First-principles data

When TaMo₆ [No. 69] (uniaxial strain ∥ [010]: +3%) is calculated with DFT-PBE, the DOS within ~0.2 eV of EF is 0.565 states/eV per atom and the uniaxial normal stress (compression negative) is 7.656 GPa.
When Co3PdFe3 [R3] is calculated with DFT (LDA), the DOS within ~0.2 eV of EF is 0.984 states/eV per atom, the spin polarisation near the Fermi level is -47.38 % and the largest local spin magnetic moment μ_spin is 2.497 μ_B.
When CuO [P42/mnm] is calculated with DFT-PBEsol, the DOS within ~0.2 eV of EF is 1.003 states/eV per atom.
When Fe₂Co₃Ag₃ [No. 99] (uniaxial strain ∥ [001]: -0.75%) is calculated with DFT-PBEsol, the DOS within ~0.2 eV of EF is 0.772 states/eV per atom and the largest local spin magnetic moment μ_spin is 2.831 μ_B.
We ran GFN1-xTB (tight binding) on SnSi₃C₂Ge₂ [No. 35] and found that its DOS within ~0.2 eV of EF is 0.264 states/eV per atom, its Hill-averaged shear modulus GH is 47.43 GPa, its VRH-averaged elastic modulus E is 125.9 GPa, its Voigt-Reuss-Hill Poisson ratio ν_VRH is 0.327, its polycrystalline longitudinal elastic wave velocity vl is 6.235 km/s and its transverse elastic wave velocity in the polycrystal is 3.163 km/s.
We ran DFT (LDA) on a sheet of ZrSnSe₄ and found that its DOS within ~0.2 eV of EF is 0.209 states/eV per atom.
We ran optB86b-vdW on Pd₂In [No. 194] (under 6 GPa) and found that its DOS within ~0.2 eV of EF is 0.344 states/eV per atom.
We ran DFT-r2SCAN on MnNbGa₂ [No. 31] (remark: not the ground state) and found that its DOS within ~0.2 eV of EF is 0.535 states/eV per atom, its spin polarisation near the Fermi level is 9.49 % and its largest local spin magnetic moment μ_spin is 3.018 μ_B.
We ran DFT-r2SCAN on vanadium aluminum carbide MAX phase (uniaxial strain ∥ [112̄0]: +2.4%) and found that its DOS within ~0.2 eV of EF is 0.556 states/eV per atom, its strain-induced change in total energy is 6.092 meV atom⁻¹ and its uniaxial normal stress (compression negative) is 6.792 GPa.
When Sn₄Ge₃ [No. 12] (under 2 GPa) is calculated with RPBE+SOC (remark: doubtful), the DOS within ~0.2 eV of EF is 0.462 states/eV per atom.
When HfNb₂N₃ [No. 139] is calculated with DFT-r2SCAN, the DOS within ~0.2 eV of EF is 0.372 states/eV per atom.
When Ga3Al [P4/mmm] is calculated with DFT-r2SCAN, the DOS within ~0.2 eV of EF is 0.359 states/eV per atom.
We ran DFT-PBE on Ti₂CrN₃ [No. 164] (under uniaxial strain of +4.5% in the [0001] direction, other dimensions fixed) and found that its DOS within ~0.2 eV of EF is 0.474 states/eV per atom, its spin polarisation near the Fermi level is 8.11 %, its largest local spin magnetic moment μ_spin is 2.469 μ_B, its strain-induced change in total energy is 22.93 meV atom⁻¹ and its uniaxial normal stress (compression negative) is 17.76 GPa.
We ran DFT-r2SCAN on beta-Nb2N [P-31m] and found that its DOS within ~0.2 eV of EF is 0.365 states/eV per atom.
We ran revPBE on a sheet of NaGaSeTe (in the InGaSeTe lattice) and found that its DOS within ~0.2 eV of EF is 1.090 states/eV per atom.
When KHgCO₃F [No. 187] is calculated with DFT (LDA), the DOS within ~0.2 eV of EF is 0.045 states/eV per atom.
When RuIr [No. 187] is calculated with optB88-vdW, the DOS within ~0.2 eV of EF is 0.978 states/eV per atom and the mean Fermi speed is 5.108 10⁵ m/s.
We ran DFT-PBE on Ti₄CN [No. 119] (uniaxial strain ∥ [100]: +2%) and found that its DOS within ~0.2 eV of EF is 0.550 states/eV per atom.
When L21 MoCo₂Si is calculated with AM05, the DOS within ~0.2 eV of EF is 1.699 states/eV per atom, the mean Fermi speed is 1.771 10⁵ m/s, the spin polarisation near the Fermi level is -39.01 % and the largest local spin magnetic moment μ_spin is 0.655 μ_B.
When PtInTl [No. 216] is calculated with DFT-r2SCAN, the DOS within ~0.2 eV of EF is 0.439 states/eV per atom and the mean Fermi speed is 9.320 10⁵ m/s.
When a sheet of WReS₂Se₂ is calculated with DFT-PBE, the DOS within ~0.2 eV of EF is 0.485 states/eV per atom.
We ran DFT-PBE on L12 Pt₃Ga [No. 221] (uniaxial strain ∥ [001]: +1.5%) and found that its DOS within ~0.2 eV of EF is 0.691 states/eV per atom, its mean Fermi speed is 3.387 10⁵ m/s and its uniaxial normal stress (compression negative) is 2.766 GPa.
We ran DFT (LDA) on LiYCu₄ [No. 216] (under uniaxial strain of -2.25% in the [110] direction, other dimensions fixed) and found that its DOS within ~0.2 eV of EF is 0.557 states/eV per atom, its strain-induced change in total energy is 3.836 meV atom⁻¹ and its uniaxial normal stress (compression negative) is -4.320 GPa.
We ran DFT (LDA) on W (tungsten) and found that its DOS within ~0.2 eV of EF is 0.475 states/eV per atom, its mean Fermi speed is 8.426 10⁵ m/s, its Hill-averaged shear modulus GH is 160.8 GPa, its VRH-averaged elastic modulus E is 416.4 GPa, its elastic constant C11 is 570.0 GPa and its elastic constant C12 is 220.9 GPa. As measured, it has a shear modulus of 157 GPa (polycrystal, 298 K), a Young's modulus of 411 GPa (isotropic), a C11 of 501 GPa (bcc) and a C12 of 198 GPa (cubic, single crystal, 293 K).
When Ag₅NiSn₂ [No. 25] (uniaxial strain ∥ [001]: +0.8%) is calculated with PW91, the DOS within ~0.2 eV of EF is 0.330 states/eV per atom.
We ran WC on TiAl₂ [No. 225] (remark: doubtful) and found that its DOS within ~0.2 eV of EF is 0.663 states/eV per atom.
We ran DFT-PBE on Pr3Tl [Pm-3m] (on the lattice of La3Tl) (remark: doubtful) and found that its DOS within ~0.2 eV of EF is 6.424 states/eV per atom.
When Nd2CuO4 [I4/mmm] is calculated with r2SCAN+rVV10, the DOS within ~0.2 eV of EF is 0.432 states/eV per atom, the spin polarisation near the Fermi level is 81.14 % and the largest local spin magnetic moment μ_spin is 2.584 μ_B. In experiments on it, the ordered moment is 1.3 μB (for Nd, roughly, at 0.4 K, by neutron scattering, on a single crystal).
We ran DFT (LDA) on ordered Hf₀.₅Ti₀.₅Se₂ [No. 12] and found that its DOS within ~0.2 eV of EF is 0.208 states/eV per atom.
We ran DFT-PBE on WPt [No. 123] (uniaxial strain ∥ [110]: -3%) and found that its DOS within ~0.2 eV of EF is 0.715 states/eV per atom, its mean Fermi speed is 4.616 10⁵ m/s, its strain-induced change in total energy is 9.026 meV atom⁻¹ and its uniaxial normal stress (compression negative) is -5.826 GPa.
We ran DFT-PBEsol on LaFeO₃ (lanthanum ferrite) [No. 167] (spin polarization neglected) and found that its DOS within ~0.2 eV of EF is 1.176 states/eV per atom.
We ran WC on MoN (molybdenum mononitride) [No. 187] (in the NbN lattice) and found that its DOS within ~0.2 eV of EF is 0.619 states/eV per atom and its mean Fermi speed is 5.589 10⁵ m/s.